First-principles data

Within DFT-PBE, W6Co16Ge6Si in Fm-3m, #225 is found to have a unit cell dimension a of 11.22 Å.
Within r²SCAN+D3(BJ), TaNbMo2S8 in Pm, #6 (uniaxially strained by -2.4% along [010]) is found to have an average volume per atom of 18.2 Å^3/atom.
BiSbS2I2 in Pmn21 was studied in r²SCAN+rVV10, where its directional harmonic mean hole mass ⟨1/mh*⟩⁻¹ equals 0.562 mₑ.
Within DFT-PBEsol, ZnIn2GeO6 in P-6m2, #187 (lattice fixed to that of ZnIn2SnO6) is found to have a calculated bandgap of 0.00 eV.
ordered In2S1.5Te1.5 in Cm, #8 (-3% isotropic strain within the (100) plane) was studied in vdW-DF-cx, where its calculated bandgap equals 0.00 eV.
Within DFT-PBEsol, SrZnAsF in P4/nmm, #129 is found to have a ρ_calc of 5.506 g/cm³, an average nearest-neighbor distance of 2.508 Å, a unit cell dimension a of 4.069 Å, a cell length c of 8.995 Å and an average nearest-neighbor distance at the 4-coordinate As site of 2.554 Å.
A 2D sheet of WS2 (lattice fixed to that of WSe2) was studied in HSE06@PBE, where its E_vac − E_CBM equals 4.26 eV.
Within LDA (VWN), CuAgCl2 in P-4m2 (at 3 GPa) is found to have a calculated smallest direct gap of 0.279 eV.
V3Sb2Se3 in P-62m, #189 (uniaxially strained by +2.4% along [0001]) was studied in DFT (LDA), where its magnetic moment equals 0.44 μB/atom.
InAuO in Cmme, #67 was studied in DFT (LDA), where its average volume per atom equals 18.9 Å^3/atom.
WReO6 in P4/mmm, #123 (at 3 gigapascals) was studied in DFT-PBE, where its density of states at the Fermi level equals 0.164 states/eV per atom.
Within DFT-PBE, a sheet of Hf2TiSe3Te3 (+1% biaxial strain in its plane) is found to have a density of states within about 0.2 eV of the Fermi energy of 0.231 states/eV per atom, an energy difference ΔE with respect to the unstrained lattice of 1.399 meV/atom and a mean in-plane stress (σxx + σyy)/2 (negative in compression) of 0.596 N/m.
In the lab, unstrained Ge (4-layer polytype, P63/mmc) shows a highest zone-centre phonon of 299 cm⁻¹ (powder, Raman). hexagonal-diamond Ge in P63/mmc (+4.5% shear strain between [1-100] and [0001]) was studied in DFT-r2SCAN (remark: without LO-TO splitting), where its highest Γ-point phonon frequency equals 298 cm⁻¹.
ordered PtGe0.5Si0.5 in Pmn2_1, #31 (-3% isotropic strain within the (001) plane) was studied in DFT-PBE, where its unit cell dimension a equals 3.546 Å, its lattice constant b equals 5.629 Å, its cell length c equals 6.278 Å, its ρ_calc equals 13.01 g/cm³, its average nearest-neighbor distance equals 2.463 Å and its shortest Si nearest-neighbour distance equals 2.428 Å.
SrLaFe2O6 in P4/mmm, #123 (in the ferromagnetic phase) was studied in DFT-PBE, where its magnetic moment equals 0.67 μB/atom.
Within PET-OMat-S (machine-learned potential), MnCoNi6 in Pmm2, #25 is found to have a minimum optical phonon frequency ω_min at the Γ point (imaginary modes negative) of 135.0 cm⁻¹.